PBE predicts that AlNi in C2/m has an average volume per atom of 13 Å³/atom. In the lab, AlNi (Pm-3m) shows a volume of 11.96 Å³/atom (diffraction).
SevenNet-0 (machine-learned potential) gives As substituting for Se (site 3 of 4) in MgZn4SSe4 in Cm (1 in 12) an energy of substitution of 1.9 eV.